First-principles data

PdLi3 (Pm-3m) by PBE → atomic volume 15 Å3/atom; vs measured: PdLi3 (Fm-3m): volume 14.80 Å³/atom (diffraction)
cubic HfZrPdAl intermetallic (F-43m) by PET-OMat-S (machine-learned potential) → polycrystalline longitudinal elastic wave velocity vl 3.558 km/s, speed of sound (shear waves, polycrystal) 0.596 km/s, Debye temperature ΘD from the average sound velocity 76.50 K